First-principles data

## tetragonal In7RhAs8S32 (space group I-4, #82)
r²SCAN+rVV10 results
shear modulus: 12 GPa
Young's modulus: 30 GPa

## AgCdInS3 (space group C2221)
r²SCAN+rVV10 results
shear modulus: 14 GPa
Young's modulus: 40 GPa

## orthorhombic Dy2AsSe (space group Pmmn, #59)
r²SCAN+rVV10 results
shear modulus: 56 GPa
Young's modulus: 139 GPa

## cubic Ga7AlBi8 (space group F-43m, #216)
r2SCAN meta-GGA results
shear modulus: 24 GPa
Young's modulus: 61 GPa

## monoclinic WGeAs (space group C2/m, #12)
DFT-LDA results
shear modulus: 116 GPa
Young's modulus: 284 GPa

## rhombohedral Sc2MgO (space group R-3m, #166)
DFT (PBEsol) results
shear modulus: 42 GPa
Young's modulus: 107 GPa

## orthorhombic ZrCuSn (space group Pnma, #62)
r²SCAN+rVV10 results
shear modulus: 60 GPa
Young's modulus: 154 GPa

## rhombohedral Mg2MnWO6 (space group R3, #146)
r²SCAN+U+rVV10 results
shear modulus: 71 GPa
Young's modulus: 184 GPa

## hexagonal Sc10Ge3Te3 (space group P-62m, #189)
r²SCAN+rVV10 results
shear modulus: 52 GPa
Young's modulus: 130 GPa

## rhombohedral Ag3SbTe3 (space group R-3, #148)
r²SCAN+rVV10 results
shear modulus: 18 GPa
Young's modulus: 47 GPa

## monoclinic LiZr4Te8 (space group C2/m, #12)
r2SCAN meta-GGA results
shear modulus: 19 GPa
Young's modulus: 46 GPa

## monoclinic Ta2S3 (space group P21/m, #11)
r2SCAN meta-GGA results
shear modulus: 53 GPa
Young's modulus: 134 GPa

## hexagonal Y4GaN3 (space group P63/mmc, #194)
r2SCAN meta-GGA results
shear modulus: 84 GPa
Young's modulus: 206 GPa

## Cu3CrTe4 (space group P-43m)
r2SCAN meta-GGA results
shear modulus: 16 GPa
Young's modulus: 41 GPa

## MgFe2O4 (space group P4122)
r²SCAN+U results
shear modulus: 83 GPa
Young's modulus: 217 GPa
measured: MgFe2O4 (alloy, Fd-3m): shear modulus = 80.1 GPa (ultrasonics at 300 MPa)

## monoclinic Dy2MgTiO6 (space group P21/c, #14)
r2SCAN meta-GGA results
shear modulus: 99 GPa
Young's modulus: 251 GPa

## Ba3FeNb2O9 (space group P-3m1)
r2SCAN meta-GGA results
shear modulus: 79 GPa
Young's modulus: 200 GPa

## orthorhombic ZnInGaO4 (space group Imma, #74)
r2SCAN meta-GGA results
shear modulus: 74 GPa
Young's modulus: 194 GPa

## cubic CdS (space group F-43m, #216)
r²SCAN+rVV10 results
shear modulus: 16 GPa
Young's modulus: 44 GPa
measured: CdS (hexagonal, P63mc): shear modulus = 15 GPa (293 K, polycrystal average from single-crystal data), Young's modulus = 42 GPa (293 K, polycrystal average from single-crystal data)

## rhombohedral Ca3Pd7B2 (space group R-3m, #166)
r2SCAN meta-GGA results
shear modulus: 48 GPa
Young's modulus: 126 GPa

## tetragonal TmCo2Ge2 (space group I4/mmm, #139)
r2SCAN meta-GGA results
shear modulus: 82 GPa
Young's modulus: 199 GPa

## TeO3 (space group R-3c)
r²SCAN+rVV10 results
shear modulus: 117 GPa
Young's modulus: 265 GPa

## Cs2CuAuBr6 (space group I4/mmm)
r²SCAN+rVV10 results
shear modulus: 11 GPa
Young's modulus: 27 GPa

## monoclinic Hf8C3N4 (space group C2/m, #12)
r2SCAN meta-GGA results
shear modulus: 174 GPa
Young's modulus: 421 GPa

## monoclinic NiMnSc2O6 (space group P21/c, #14)
r²SCAN+U results
shear modulus: 95 GPa
Young's modulus: 246 GPa

## hexagonal MoP (space group P-6m2, #187)
r2SCAN meta-GGA results
shear modulus: 146 GPa
Young's modulus: 362 GPa

## hexagonal Sc4Sb3Te (space group P63/mmc, #194)
r²SCAN+rVV10 results
shear modulus: 43 GPa
Young's modulus: 107 GPa

## LiInO2 (space group R-3m)
r2SCAN meta-GGA results
shear modulus: 50 GPa
Young's modulus: 130 GPa

## SrCu3Al5 (space group Cmcm)
r2SCAN meta-GGA results
shear modulus: 48 GPa
Young's modulus: 121 GPa

## monoclinic Mn13Al4Sb2Si2O28 (space group C2/m, #12)
r²SCAN+U results
shear modulus: 55 GPa
Young's modulus: 147 GPa

## Ba3Cr2O8 (space group R-3m)
r2SCAN meta-GGA results
shear modulus: 35 GPa
Young's modulus: 91 GPa

## rhombohedral Sr3Lu4O9 (space group R32, #155)
r2SCAN meta-GGA results
shear modulus: 57 GPa
Young's modulus: 150 GPa